Computed values

- CuInSSe (space group I2<sub>1</sub>2<sub>1</sub>2<sub>1</sub>, #24), -4.5% biaxial strain parallel to (001), zero out-of-plane strain: LDA mean distance to the nearest neighbour 2.270 Å, shortest distance from Se to its first shell of neighbours 2.317 Å, longest distance from Se to its first shell of neighbours 2.507 Å
- corundum-type dirhodium trioxide, under biaxial strain of +0.75% in the (10-10) plane: MACE-MPA-0+D3(BJ) (machine-learned potential) energy relative to the unstrained cell 1.094 meV/atom, mean in-plane stress, positive in tension 2.179 GPa
- CdHgS2 (space group Cm), +0.5% uniaxial strain along [100]: PBEsol energy relative to the unstrained cell 0.076 meV/atom, uniaxial stress, positive in tension 0.240 GPa
- rock-salt copper monochloride: PBEsol energy relative to the wurtzite structure 151.8 meV/atom
- Mg<sub>3</sub>HgO<sub>4</sub> (space group P2/m, #10): r²SCAN elastic Debye temperature 483.8 K
- Sc<sub>2</sub>Ge<sub>2</sub>Te<sub>5</sub> (space group P-3m1, #164), [1-100], [0001] shear strain component = +4.5%: rev-vdW-DF2 energy relative to the unstrained cell 2.640 meV/atom, shear stress 0.511 GPa
- CoFe (space group C2/m, #12): PBEsol volume 10.9 Å³ per atom; vs lab value: CoFe (Pm-3m): volume = 11.66 Å³/atom (diffraction)
- coesite (silicon(IV) oxide) (space group C2/c, #15): PBEsol volume 11.7 Å³ per atom; vs lab value: volume = 11.45 Å³/atom (diffraction)
- Ga<sub>2</sub>PCl (space group P3m1, #156): LDA density of states within about 0.4 eV of the Fermi level 0.160 states/eV per atom
- WTiSe<sub>2</sub>Te<sub>2</sub> (space group P-6m2, #187): rev-vdW-DF2 lattice constant a 3.521 Å, lattice constant c 13.21 Å, density 7.554 g/cm³, mean distance to the nearest neighbour 2.662 Å, shortest distance from Ti to its first shell of neighbours 2.585 Å, longest distance from Ti to its first shell of neighbours 2.585 Å
- Sn<sub>2</sub>GeSiO<sub>8</sub> (space group Cmmm, #65): MACE-MPA-0 (machine-learned potential) volume 10.6 Å³ per atom
- Cd5Hg3Te8 (space group Pm), +1.5% biaxial strain in the (010) plane: LDA volume 33.8 Å³ per atom
- sodium tetrafluoroscandate (space group P-6, #174), under biaxial strain of +1% in the (11-20) plane: PET-OMat-S (machine-learned potential) energy relative to the unstrained cell 0.871 meV/atom, mean in-plane stress, positive in tension 1.248 GPa
- In<sub>4</sub>Se<sub>3</sub>S (space group P3m1, #156): rev-vdW-DF2 (remark: doubtful: the gap is so narrow that the bands may be inverted) electron effective mass 0.06 electron masses
- BaZnNF (space group P4/nmm, #129): PBE lowest optical phonon at the zone centre (negative if imaginary) 45.39 cm⁻¹, mean electronic relative permittivity 5.721, long-wavelength refractive index (mean over directions) 2.392
- cadmium thioindate (space group I-4, #82): MACE-MPA-0 (machine-learned potential) volume 27.0 Å³ per atom; vs lab value: CdIn2S4 (Fd-3m): volume = 22.48 Å³/atom (diffraction)
- BSb (space group P-6m2): MACE-MPA-0 (machine-learned potential) (remark: doubtful: it includes the strain energy of another functional's geometry) formation energy 0.74 eV per atom
- Zr<sub>2</sub>NbCN<sub>2</sub> (space group Cm, #8), Cm-type order, 44% pairs of dissimilar atoms: r²SCAN (remark: doubtful: the average over energy may be far from the value at the Fermi level itself, and can even change the other way) density of states within about 0.4 eV of the Fermi level 0.426 states/eV per atom
- Li2Ca2AsSb (space group P4mm): PBEsol theoretical smallest direct gap 0.856 eV
- Ga<sub>4</sub>Al<sub>2</sub>P<sub>5</sub>As (space group Pmm2, #25), -1.5% strain applied along the [010] axis: PBEsol theoretical band gap 1.20 eV
- BaPb3 (space group R-3m), +2% uniaxial strain along [0001]: LDA mean transverse strain -0.549 %
- NiPd2In (space group F-43m): LAK density of states within about 0.2 eV of the Fermi level 0.457 states/eV per atom, mean Fermi velocity 5.653 10⁵ m/s
- FeB (space group Pnma), -3% uniaxial strain along [100]: MS2 magnetic moment 0.55 μB per atom; vs lab value: unstrained FeB (Pnma): saturation moment per atom = 0.56 μB (extrapolated to 0 K)
- Cd<sub>3</sub>Zn<sub>3</sub>STe<sub>5</sub> (space group P3m1, #156): PET-OMat-S+D3(BJ) (machine-learned potential) volume 29.8 Å³ per atom
- InGaN<sub>2</sub> (space group R3m, #160): rev-vdW-DF2 formation energy -0.23 eV per atom
- 1T-SnSSe, under biaxial strain of +2.4% in the (0001) plane: PBEsol+D3(BJ) volume 22.8 Å³ per atom
- LaPt<sub>3</sub>B (space group P6/mmm, #191): PET-OMat-S (machine-learned potential) volume 17.6 Å³ per atom
- Ti2Ta2Si3Ge (space group Pmm2), +3.6% biaxial strain in the (001) plane: PBEsol volume 15.7 Å³ per atom
- WMoSe<sub>2</sub>Te<sub>2</sub> (space group P3m1, #156), -0.8% strain applied along the [1-100] axis: MACE-MPA-0+D3(BJ) (machine-learned potential) lowest optical phonon at the zone centre (negative if imaginary) 18.35 cm⁻¹
- RbSnBr2I (space group P4/mmm): PBE (remark: without LO-TO splitting) highest zone-center phonon 57 cm⁻¹
- ZrHfO4 (space group I-4m2), on the lattice of ZrTiO4: LDA hole mass (harmonic mean over directions) 1.014 m_e
- Al3PAs2 (space group Imm2), at 6 GPa: PBE longest distance from P to its first shell of neighbours 2.352 Å, change in volume -6.886 %